hcp Mg in P63/mmc, -1.2% biaxial strain in the (11-20) plane
functional: MEAM (force field)
remark: without LO-TO splitting
highest Γ-point phonon frequency: 258 cm⁻¹
observed: unstrained Mg (hcp, P63/mmc): highest zone-centre phonon 7.23 THz (290 K, Γ3+ mode, from force-constant fit to measured phonon data)

Ca2Sc2CAs2 in P-6m2, +2.4% uniaxial strain along [0001]
functional: PET-MAD-S 1.6 (machine-learned potential)
remark: without LO-TO splitting
highest Γ-point phonon frequency: 389 cm⁻¹

ordered Sc0.75Al0.25N in I4/mmm, biaxially strained by +1% in the (001) plane, cell otherwise fixed
functional: PET-MAD-S 1.6 (machine-learned potential)
remark: without LO-TO splitting
highest Γ-point phonon frequency: 612 cm⁻¹

ZrRbCsI6 in F-43m
functional: MACE-MPA-0 (machine-learned potential)
remark: without LO-TO splitting
highest Γ-point phonon frequency: 176 cm⁻¹

MoP in P-6m2, -3% uniaxial strain along [11-20]
functional: MACE-MPA-0 (machine-learned potential)
remark: without LO-TO splitting
highest Γ-point phonon frequency: 232 cm⁻¹
observed: unstrained MoP (P-6m2): highest zone-centre phonon 409 cm⁻¹ (single crystal, Raman at room temperature)

zinc-blende gallium arsenide in F-43m, +1.6% strain applied along the [110] axis
functional: GGA-PBE
remark: without LO-TO splitting
highest Γ-point phonon frequency: 250 cm⁻¹
observed: unstrained GaAs (F-43m): highest zone-centre phonon 269 cm⁻¹ (far-infrared ellipsometry)

niobium diselenide (NbSe2), nanosheet, using the MoSe2 cell parameters
functional: CHGNet 0.3.0 (machine-learned potential)
remark: without LO-TO splitting
highest Γ-point phonon frequency: 236 cm⁻¹

ordered InP0.6As0.4 in I-4m2
functional: GGA-PBE
remark: without LO-TO splitting
highest Γ-point phonon frequency: 306 cm⁻¹

ZnAuNiPd in F-43m
functional: PET-OMat-S (machine-learned potential)
remark: without LO-TO splitting
highest Γ-point phonon frequency: 187 cm⁻¹

SnAgNi2 in Fm-3m
functional: MACE-MPA-0 (machine-learned potential)
remark: without LO-TO splitting
highest Γ-point phonon frequency: 166 cm⁻¹

ReMo2TiS8 in Imm2
functional: GFN1-xTB (tight binding)
remark: doubtful: it relaxed to a cell whose proportions differ from the given one's by over 8%; without LO-TO splitting
highest Γ-point phonon frequency: 406 cm⁻¹

rock-salt titanium nitride in Fm-3m, +0.5% strain applied along the [111] axis
functional: MEAM (force field)
remark: without LO-TO splitting
highest Γ-point phonon frequency: 473 cm⁻¹